First-principles data

cubic Li$_{2}$CdSn [F-43m] was studied in r2SCAN meta-GGA, where its V/N equals 19.3 Å³ per atom.
Within PET-OMAD-S (machine-learned potential), orthorhombic Mg$_{4}$LaZn [Pmma] is found to have a V/N of 23.7 Å³ per atom.
monoclinic C$_{10}$H$_{8}$BrN$_{3}$O$_{2}$ [P2$_{1}$/m] (biaxial ε$_{∥}$ = -1%, (001) plane) was studied in rVV10, where its elastic strain energy equals 0.247 meV/atom and its mean biaxial stress (tension positive) equals -0.387 GPa.
rhombohedral Ca$_{2}$ZnWO$_{6}$ [R3] was studied in MACE-MPA-0 (machine-learned potential), where its VRH shear modulus G equals 45.00 GPa, its VRH-averaged elastic modulus E equals 118.5 GPa, its second-order elastic constant C$_{11}$ equals 224.2 GPa, its second-order elastic constant C$_{12}$ equals 116.0 GPa, its second-order elastic constant C$_{13}$ equals 62.76 GPa and its second-order elastic constant C$_{33}$ equals 116.3 GPa.
tetragonal SnCd$_{3}$Se$_{4}$ [I4/mmm] (biaxial ε$_{∥}$ = -3%, (001) plane) was studied in r2SCAN meta-GGA, where its V/N equals 23.1 Å³ per atom.
Within rMS-RPBEl, Rh5Fe [P4/mmm] (at 15 GPa) (remark: not the ground state) is found to have an electronic density of states near the Fermi level (within about 0.2 eV) of 1.086 states/eV per atom, a degree of spin polarisation around E$_{F}$ of 3.41 % and a maximum atom-resolved spin moment of 2.522 μ_B.
Within G0W0+BSE, thortveitite (Sc2Si2O7) [C2/m] (at 10 GPa) is found to have a 193 nm extinction coefficient of 0.000.
Within HSE06 hybrid DFT, monoclinic SrMg$_{5}$Sn$_{2}$O [Cm] is found to have an E$_{form}$ of -0.65 eV atom⁻¹.
rocksalt InAs was studied in r2SCAN meta-GGA (remark: without LO-TO splitting), where its ω$_{max}$(Γ) equals 114 cm⁻¹. In experiments on InAs (F-43m), the highest zone-centre phonon is 215 cm⁻¹ (polycrystal, far-infrared reflectivity).
Within PBEsol+U, monoclinic Zn$_{3}$V$_{2}$O$_{8}$ [C2/m] is found to have a computed energy gap of 2.91 eV. In experiments on Zn3V2O8 (Cmce), the band gap is 2.96 eV (powder, UV-vis absorption edge with integrating sphere).
Within rev-vdW-DF2, HP1-SiS$_{2}$ [P2$_{1}$/c] (applied [010]–[100] shear of +1.2%) is found to have an electron effective mass of 0.56 m0.
Hf2TiVO8 [Pmm2] (at 1.5 GPa) was studied in r2SCAN meta-GGA, where its V/N equals 12.4 Å³ per atom.
Within MACE-MPA-0 (machine-learned potential), tetragonal CdVO$_{3}$ [I4/mcm] (remark: without LO-TO splitting) is found to have an ω$_{max}$(Γ) of 715 cm⁻¹.
Within DFT (PBEsol), cubic AgBaCoH$_{6}$ [F-43m] is found to have a V/N of 10.6 Å³ per atom.
Within r2SCAN meta-GGA, rhombohedral KPF$_{6}$ [R-3] (applied [0001]–[11-20] shear of +5.4%) is found to have a hole effective mass (harmonic mean over directions) of 6.642 m0, an elastic strain energy of 1.005 meV/atom and a shear stress τ of 0.469 GPa.
orthorhombic Mg$_{3}$HgSe$_{4}$ [Pmm2] was studied in HSEsol, where its computed min. direct gap equals 2.163 eV.
Within rigid-ion Morse (force field), Ca3Ti2O7 [Cmc21] (at 10 GPa) is found to have a V/N of 11.3 Å³ per atom.
cubic MoMnRuZn [F-43m] was studied in TM, where its electronic density of states near the Fermi level (within about 0.2 eV) equals 0.748 states/eV per atom, its average Fermi velocity equals 2.234 10⁵ m/s, its degree of spin polarisation around E$_{F}$ equals -83.19 % and its maximum atom-resolved spin moment equals 1.211 μ_B.
Within DFT-LDA, cubic Ag$_{7}$Ge [Fm-3m] (biaxial ε$_{∥}$ = -0.5%, (001) plane) is found to have an electronic density of states near the Fermi level (within about 0.2 eV) of 0.284 states/eV per atom.
orthorhombic perovskite SrZrO$_{3}$ [Pnma] (uniaxial [100] strain of +2.4%, laterally clamped) was studied in DFT-LDA, where its computed min. direct gap equals 3.557 eV.
Within DFT (PBEsol), orthorhombic MgCd$_{2}$Te$_{3}$ [C222] (C222 site ordering, fraction of unlike pairs = 27%) is found to have an E$_{form}$ of -0.45 eV atom⁻¹.
Within SevenNet-0 (machine-learned potential), tetragonal Ti$_{4}$O$_{5}$ [I4/m] (biaxial ε$_{∥}$ = +1%, (001) plane) is found to have a V/N of 10.3 Å³ per atom.
Within DFT (PBEsol), orthorhombic V$_{2}$Fe$_{3}$Pt$_{3}$ [Pmmm] (remark: doubtful) is found to have an electronic density of states near the Fermi level (within about 0.2 eV) of 0.606 states/eV per atom, a degree of spin polarisation around E$_{F}$ of -71.95 % and a maximum atom-resolved spin moment of 2.491 μ_B.
Within SevenNet-0 (machine-learned potential), orthorhombic Ga$_{4}$Al$_{3}$Sb$_{3}$As$_{4}$ [Imm2] is found to have a VRH shear modulus G of 20.14 GPa, a VRH-averaged elastic modulus E of 53.32 GPa, a VRH Poisson's ratio of 0.324, an empirically estimated Vickers hardness of 3.041 GPa, an isotropic aggregate V$_{P}$ of 4.082 km s⁻¹ and an aggregate shear-wave velocity V$_{S}$ of 2.083 km s⁻¹.
Pd7Al3 [C2/m] (-1.6% biaxial strain in the (010) plane) was studied in r2SCAN meta-GGA, where its unit cell dimension a equals 13.38 Å, its cell parameter along the b axis equals 4.129 Å, its lattice parameter c equals 5.328 Å, its mass density equals 9.640 g/cm3, its average nearest-neighbor distance equals 2.525 Å and its min. Al–1NN distance equals 2.504 Å.
CdLaAu2Zn2 [P-3m1] (+2.25% uniaxial strain along [11-20]) was studied in HSE06 hybrid DFT, where its V/N equals 21.1 Å³ per atom.
Within HSE06 hybrid DFT, monoclinic SnSe$_{2}$ [C2/c] is found to have a computed min. direct gap of 0.901 eV. Measurements on SnSe2 (CdI2 type, P-3m1) find a smallest direct gap of 1.97 eV (single crystal, 77 K, allowed direct transitions, optical absorption edge).
Within M11-L, trigonal WSi$_{7}$C$_{8}$ [P3m1] is found to have an electronic density of states near the Fermi level (within about 0.4 eV) of 0.120 states/eV per atom.
Within r2SCAN meta-GGA, A15 V$_{3}$Ni is found to have a unit cell dimension a of 4.641 Å, a mass density of 7.027 g/cm3, an average nearest-neighbor distance of 2.389 Å, a min. V–1NN distance of 2.321 Å and a distance from V to its farthest first-shell neighbor of 2.842 Å. In experiments on it, a = 4.712 Å (Cr3Si type (A15)).
Within r2SCAN+rVV10, rhombohedral Nb$_{4}$TiC$_{5}$ [R-3m] is found to have an electronic density of states near the Fermi level (within about 0.2 eV) of 0.293 states/eV per atom.
Within r2SCAN+rVV10, orthorhombic SnC [Imm2] (remark: doubtful: it relaxed to a cell whose proportions differ from the given one's by over 8%) is found to have a V/N of 15.8 Å³ per atom.
Within HSE06 hybrid DFT, monoclinic K$_{5}$Br$_{4}$I [C2/m] (lattice fixed to that of Tl$_{5}$Br$_{4}$I) is found to have a computed min. direct gap of 4.933 eV.